Calculated properties

Mo6PtGa (Pm-3) / hybrid DFT (HSE06) / formation energy: -0.13 eV per atom
GaInAsSb (P2_1/m), using the InGaPSb cell parameters / DFT (r2SCAN) (remark: without LO-TO splitting) / ω_max(Γ): 236 cm-1
WC-type ZrSe (P-6m2) / r²SCAN+SOC / formation energy: -1.56 eV per atom
LiBC (P-6m2) / DFT-PBEsol / formation energy: -0.38 eV per atom
AlCoRu (Cmcm), -0.8% biaxial strain parallel to (001) / PET-OMat-S (machine-learned potential) / lowest q = 0 optical phonon frequency ν_opt (minus sign if imaginary): 24.23 cm-1
In2Se5S (P1), +2% uniaxial strain along [001], other dimensions held / rVV10 (remark: without LO-TO splitting) / ω_max(Γ): 264 cm-1
MoWSiGe3 (Cm) / rev-vdW-DF2 / density of states within about 0.2 eV of the Fermi energy: 0.190 states/eV per atom
IBr (P2_1/c), at 4 gigapascals / PBEsol+D3 (remark: without LO-TO splitting) / ω_max(Γ): 213 cm-1
SnGeSi2O8 (Cmm2) / DFT (LDA) / atomic volume: 9.1 Å3/atom
NbTaBa2O7 (Cm) / DFT (r2SCAN) / average high-frequency dielectric constant: 3.044 / direction-averaged n(0): 1.745
SiO2 (C2) / r²SCAN+D3(BJ)-ATM / average high-frequency dielectric constant: 1.976 / direction-averaged n(0): 1.406; vs observed: SiO2 (amorphous): electronic permittivity = 2.13; SiO2 (quartz, P3121): refractive index = 1.553 (at 589.3 nm, 293 K)
FrLiCuPo2 (I-4m2) / DFT-PBEsol / bulk modulus: 23 GPa
CaBaAs12 (Pm) / optB88-vdW / density of states within about 0.4 eV of the Fermi energy: 0.376 states/eV per atom
InSe (C2/m) / DFT (LDA) / formation energy: -0.48 eV per atom; vs observed: InSe (phase not stated): formation enthalpy = -28 kcal/mol (298 K)
MgZr2Ge (P4/mmm) / PET-MAD-S 1.6 (machine-learned potential) (remark: without LO-TO splitting) / ω_max(Γ): 318 cm-1
Au2NiSi (I4/mmm) / r²SCAN+rVV10 / atomic volume: 14.5 Å3/atom
CsHgBiF6 (P3) / DFT-PBEsol / me*: 1.97 m₀
BiIn4Sb3 (I4mm), at 1 gigapascals / DFT-PBEsol / atomic volume: 27.3 Å3/atom
PbRhMnTi (F-43m) / DFT-PBEsol / lowest q = 0 optical phonon frequency ν_opt (minus sign if imaginary): 180.3 cm-1
HfLaNaO4 (P4/nmm) / DFT-PBEsol / lowest q = 0 optical phonon frequency ν_opt (minus sign if imaginary): -66.43 cm-1
AlGaInBSb4 (I-4) / DFT-PBEsol / transverse elastic wave velocity in the polycrystal: 2.459 km s⁻¹ / Debye temperature (elastic): 271.6 K
InAgZn (P4/nmm) / PET-OMat-S (machine-learned potential) / lowest q = 0 optical phonon frequency ν_opt (minus sign if imaginary): 41.24 cm-1
W2NiAl3 (R-3m) / MS-B86bl / density of states within about 0.2 eV of the Fermi energy: 0.410 states/eV per atom
Hf2Nb2CN2 (Imm2) / SG4 / formation energy: -1.19 eV per atom
CuPt-ordered GaAlAs2 (R3m), +0.75% biaxial strain in the (0001) plane / DFT (r2SCAN) / E_strained − E_unstrained: 1.294 meV/atom / mean biaxial stress (tension positive): 1.260 GPa
Pb2Cd2SSe3 (R3m) / hybrid DFT (HSE06) / calculated smallest direct gap: 1.204 eV
Sr2LiNa3O4 (Cm) / DFT (r2SCAN) / shortest center-to-vertex distance in the O coordination polyhedron: 1.968 angstrom / maximum distance from O to its first-shell neighbors: 2.643 angstrom
Sn7Ge (I-42m) / HISS / atomic volume: 25.9 Å3/atom
Ga3AlLa4 (Cm), +2% biaxial strain parallel to (001) / DFT (r2SCAN) / maximum distance from Ga to its first-shell neighbors: 2.675 angstrom / εzz (z normal to the (001) plane): -1.674 %
RbMg4P2Bi (R-3m) / PET-MAD-S 1.6 (machine-learned potential) (remark: without LO-TO splitting) / ω_max(Γ): 378 cm-1
TaCrBa2SO5 (I4mm) / WC (remark: not the ground state) / maximum atom-resolved spin moment: 2.677 μB
CaCl2-type RuO2 / TM / atomic volume: 10.6 Å3/atom; vs observed: RuO2 (P42/mnm): volume = 10.46 Å³/atom (diffraction)